rhombohedral NaAgPbSnCl6 [No. 146] by PBEsol → elastic constant C33 26.72 GPa, elastic constant C44 6.87 GPa, highest zone-centre vibration of the computed cell 224.1 cm⁻¹, energy of mixing from Na2PbSnCl6 and Ag2PbSnCl6 in the R3 structure 4.398 meV/atom, Poisson's ratio (Hill average) 0.410, longitudinal speed of sound in a polycrystal 2.810 km/s
tetragonal intermetallic MoRu3Al2 [No. 123] by HSE12s → elastic constant C33 442.8 GPa, elastic constant C44 129.0 GPa, Poisson's ratio (Hill average) 0.294, longitudinal speed of sound in a polycrystal 6.685 km/s, transverse speed of sound in a polycrystal 3.612 km/s, elastic Debye temperature 504.2 K
tetragonal HfV2WO10 (hafnium vanadium tungsten oxide) [No. 75] by PBEsol → elastic constant C33 211.4 GPa, elastic constant C44 30.55 GPa, Poisson's ratio (Hill average) 0.300, longitudinal speed of sound in a polycrystal 5.628 km/s, transverse speed of sound in a polycrystal 3.008 km/s, elastic Debye temperature 421.1 K
tetragonal TiSiSb [No. 129] by PBEsol → elastic constant C33 230.2 GPa, elastic constant C44 109.8 GPa, Drude plasma energy (mean over directions) 3.946 eV, Drude plasma energy (in the basal plane) 4.493 eV, Drude plasma energy (along c) 2.518 eV, resistivity times mean free path, ρλ (mean over directions) 16.18 10⁻¹⁶ Ω m²
trigonal Be2PbS3 (beryllium lead sulfide) [No. 164] by PBEsol → elastic constant C33 195.3 GPa, elastic constant C44 39.79 GPa, Poisson's ratio (Hill average) 0.307, longitudinal speed of sound in a polycrystal 5.042 km/s, transverse speed of sound in a polycrystal 2.660 km/s, elastic Debye temperature 352.3 K
tetragonal TaNb2Si2 (tantalum niobium silicide) [No. 127] by PBEsol → elastic constant C33 316.4 GPa, elastic constant C44 141.9 GPa, Poisson's ratio (Hill average) 0.254, longitudinal speed of sound in a polycrystal 6.467 km/s, transverse speed of sound in a polycrystal 3.712 km/s, elastic Debye temperature 492.0 K
tetragonal intermetallic Ir5Au [No. 123] by HSE06 → elastic constant C33 439.6 GPa, elastic constant C44 154.9 GPa, Poisson's ratio (Hill average) 0.288, longitudinal speed of sound in a polycrystal 4.928 km/s, transverse speed of sound in a polycrystal 2.689 km/s, elastic Debye temperature 365.7 K
tetragonal CaPt2B2C [No. 139] by PBEsol → elastic constant C33 315.4 GPa, elastic constant C44 54.61 GPa, Drude plasma energy (mean over directions) 3.672 eV, Drude plasma energy (in the basal plane) 3.669 eV, Drude plasma energy (along c) 3.678 eV, resistivity times mean free path, ρλ (mean over directions) 26.51 10⁻¹⁶ Ω m²
trigonal Pb3GeSn2 [No. 156] by LDA → elastic constant C33 75.01 GPa, elastic constant C44 18.65 GPa, Poisson's ratio (Hill average) 0.286, longitudinal speed of sound in a polycrystal 2.966 km/s, transverse speed of sound in a polycrystal 1.624 km/s, elastic Debye temperature 167.8 K
Ba2HfS2Se2 [I4/mmm] by SG4 → elastic constant C33 105.4 GPa, elastic constant C44 18.98 GPa, Poisson's ratio (Hill average) 0.279, longitudinal speed of sound in a polycrystal 4.144 km/s, transverse speed of sound in a polycrystal 2.293 km/s, elastic Debye temperature 251.3 K
rhombohedral ZrMo2N3 (zirconium molybdenum nitride) [No. 155] by PBEsol → elastic constant C33 601.9 GPa, elastic constant C44 126.9 GPa, Poisson's ratio (Hill average) 0.296, longitudinal speed of sound in a polycrystal 7.884 km/s, transverse speed of sound in a polycrystal 4.243 km/s, elastic Debye temperature 646.6 K
tetragonal intermetallic BaZn2GaSn [No. 107] by PBEsol → elastic constant C33 83.33 GPa, elastic constant C44 28.32 GPa, Drude plasma energy (mean over directions) 4.685 eV, Drude plasma energy (in the basal plane) 4.803 eV, Drude plasma energy (along c) 4.438 eV, resistivity times mean free path, ρλ (mean over directions) 17.76 10⁻¹⁶ Ω m²
tetragonal intermetallic Ni2AuSn [No. 139] by PBEsol → elastic constant C33 203.6 GPa, elastic constant C44 79.29 GPa, Poisson's ratio (Hill average) 0.384
hexagonal intermetallic Ni3InSn2 [No. 191] by HSE06 → elastic constant C33 250.8 GPa, elastic constant C44 55.50 GPa, Poisson's ratio (Hill average) 0.298, longitudinal speed of sound in a polycrystal 4.804 km/s, transverse speed of sound in a polycrystal 2.575 km/s, elastic Debye temperature 333.3 K
CaAuCuGe2 [I-4m2] by PBEsol → elastic constant C33 153.8 GPa, elastic constant C44 13.72 GPa, Poisson's ratio (Hill average) 0.380, longitudinal speed of sound in a polycrystal 3.811 km/s, transverse speed of sound in a polycrystal 1.678 km/s, elastic Debye temperature 213.1 K
rhombohedral Ca3Al2Se6 (calcium aluminum selenide) [No. 146] by PBEsol → elastic constant C33 53.02 GPa, elastic constant C44 10.99 GPa, Poisson's ratio (Hill average) 0.300, longitudinal speed of sound in a polycrystal 3.275 km/s, transverse speed of sound in a polycrystal 1.752 km/s, elastic Debye temperature 192.6 K
WC-type VN by r²SCAN → elastic constant C33 957.8 GPa, elastic constant C44 282.9 GPa, highest zone-centre vibration of the computed cell 684.5 cm⁻¹, Poisson's ratio (Hill average) 0.191, longitudinal speed of sound in a polycrystal 10.71 km/s, transverse speed of sound in a polycrystal 6.619 km/s [experiment: VN (Fm-3m): Poisson's ratio 0.256 (film, VRH average of measured elastic constants)]
tetragonal intermetallic Ti2TaAl5 [No. 139] by r²SCAN → elastic constant C33 218.9 GPa, elastic constant C44 114.5 GPa, Poisson's ratio (Hill average) 0.235, longitudinal speed of sound in a polycrystal 6.712 km/s, transverse speed of sound in a polycrystal 3.952 km/s, elastic Debye temperature 519.5 K
tetragonal intermetallic SrTiPt2Al [No. 119] by PBEsol → elastic constant C33 167.1 GPa, elastic constant C44 36.10 GPa, Poisson's ratio (Hill average) 0.374, longitudinal speed of sound in a polycrystal 4.020 km/s, transverse speed of sound in a polycrystal 1.801 km/s, elastic Debye temperature 223.6 K
TiSi5C6 [P3m1] by PBEsol → elastic constant C33 454.2 GPa, elastic constant C44 54.68 GPa, Poisson's ratio (Hill average) 0.280, longitudinal speed of sound in a polycrystal 10.28 km/s, transverse speed of sound in a polycrystal 5.680 km/s, elastic Debye temperature 853.3 K
tetragonal intermetallic Ti4VIr3 [No. 139] by PBEsol → elastic constant C33 378.2 GPa, elastic constant C44 84.50 GPa, Poisson's ratio (Hill average) 0.329, longitudinal speed of sound in a polycrystal 5.402 km/s, transverse speed of sound in a polycrystal 2.724 km/s, elastic Debye temperature 374.0 K
Ag2GaInO4 [P-3m1] by PBEsol → elastic constant C33 376.4 GPa, elastic constant C44 12.75 GPa, Poisson's ratio (Hill average) 0.378
trigonal BaZrV2O8 (barium zirconium vanadium oxide) [No. 164] by PBEsol → elastic constant C33 100.5 GPa, elastic constant C44 24.17 GPa, Poisson's ratio (Hill average) 0.330, longitudinal speed of sound in a polycrystal 5.222 km/s, transverse speed of sound in a polycrystal 2.632 km/s, elastic Debye temperature 345.4 K
trigonal W2Nb4C5Si [No. 156] by PBEsol → elastic constant C33 624.0 GPa, elastic constant C44 121.4 GPa, Poisson's ratio (Hill average) 0.289, longitudinal speed of sound in a polycrystal 6.972 km/s, transverse speed of sound in a polycrystal 3.800 km/s, elastic Debye temperature 555.9 K
trigonal Te [No. 152] by r²SCAN → elastic constant C33 60.39 GPa, elastic constant C44 24.01 GPa, Poisson's ratio (Hill average) 0.218, longitudinal speed of sound in a polycrystal 2.313 km/s, transverse speed of sound in a polycrystal 1.389 km/s, elastic Debye temperature 138.3 K [experiment: C33 72.2 GPa (single crystal, 295 K, sound velocity), C44 30.94 GPa (trigonal, single crystal, 298 K), Poisson's ratio 0.33 (hexagonal), longitudinal speed of sound 2610 m/s (hexagonal, 293 K), transverse speed of sound 1.41 km/s (polycrystal, 98% dense, ultrasonic pulse-echo), Debye temperature 153 K (low-temperature value)]
hexagonal intermetallic BaAg2Al3 [No. 191] by PBEsol → elastic constant C33 141.0 GPa, elastic constant C44 48.17 GPa, Drude plasma energy (mean over directions) 5.001 eV, Drude plasma energy (in the basal plane) 4.866 eV, Drude plasma energy (along c) 5.261 eV, resistivity times mean free path, ρλ (mean over directions) 15.62 10⁻¹⁶ Ω m²
Zr6PtSi2 [P-62m] by PBEsol → elastic constant C33 177.6 GPa, elastic constant C44 72.00 GPa, Poisson's ratio (Hill average) 0.304, longitudinal speed of sound in a polycrystal 5.356 km/s, transverse speed of sound in a polycrystal 2.844 km/s, elastic Debye temperature 351.9 K
Nb4N3 [R-3m] by PBEsol → elastic constant C33 431.9 GPa, elastic constant C44 132.9 GPa, Poisson's ratio (Hill average) 0.309, longitudinal speed of sound in a polycrystal 7.388 km/s, transverse speed of sound in a polycrystal 3.882 km/s, elastic Debye temperature 568.4 K
tetragonal Sr5Bi2O2 (strontium bismuth oxide) [No. 123] by PBEsol → elastic constant C33 85.92 GPa, elastic constant C44 26.08 GPa, Poisson's ratio (Hill average) 0.262, longitudinal speed of sound in a polycrystal 3.717 km/s, transverse speed of sound in a polycrystal 2.111 km/s, elastic Debye temperature 229.8 K
Ta4FeCo [I422] by PBEsol → elastic constant C33 365.1 GPa, elastic constant C44 66.63 GPa, Poisson's ratio (Hill average) 0.364, longitudinal speed of sound in a polycrystal 4.653 km/s, transverse speed of sound in a polycrystal 2.150 km/s, elastic Debye temperature 291.5 K
trigonal LiBiF6 (lithium bismuth fluoride) [No. 149] by r²SCAN → elastic constant C33 67.11 GPa, elastic constant C44 19.81 GPa, Poisson's ratio (Hill average) 0.230, longitudinal speed of sound in a polycrystal 3.225 km/s, transverse speed of sound in a polycrystal 1.910 km/s, elastic Debye temperature 268.7 K
tetragonal BeZnSi2Sb4 [No. 82] by PBEsol → elastic constant C33 94.56 GPa, elastic constant C44 45.68 GPa, highest zone-centre vibration of the computed cell 477.0 cm⁻¹, Poisson's ratio (Hill average) 0.245, longitudinal speed of sound in a polycrystal 4.640 km/s, transverse speed of sound in a polycrystal 2.695 km/s